DFT results

PBE+D3(BJ) gives ordered AlSe₀.₅S₀.₅ (space group P6̄m2) a volume of 22.9 Å^3/atom.
rev-vdW-DF2 gives CuNi₂Co₃ (space group P3̄m1) a volume of 10.8 Å^3/atom.
r²SCAN predicts that PdPtSi₂ (space group Pmn2₁) (-1% (010) biaxial strain) has a volume of 14.8 Å^3/atom.
SevenNet-0 (machine-learned potential) predicts that PtNiGeSi (space group Pmn2₁) has a volume of 14.5 Å^3/atom.
r²SCAN gives wurtzite BP (space group P6₃mc) (under 10 GPa pressure) a volume of 11.1 Å^3/atom. When BP (F-43m) at ambient pressure is measured, the volume is 11.68 Å³/atom (diffraction).
r2SCAN+D3(BJ) gives Mo₂W₂S₅Se₃ (space group P3m1) (+1.2% (0001) biaxial strain) a volume of 19.2 Å^3/atom.
PET-OMAD-S (machine-learned potential) predicts that ordered Ge₀.₂₅Si₀.₇₅O₂ (space group P3) (-2.4% (0001) biaxial strain) has a volume of 15.6 Å^3/atom.
r2SCAN+D3(BJ)-ATM predicts that WS₂ (space group P6₃/mmc) (-2.4% (0001) biaxial strain) has a volume of 17.5 Å^3/atom. When unstrained WS2 (P63/mmc) is measured, the volume is 17.68 Å³/atom (diffraction).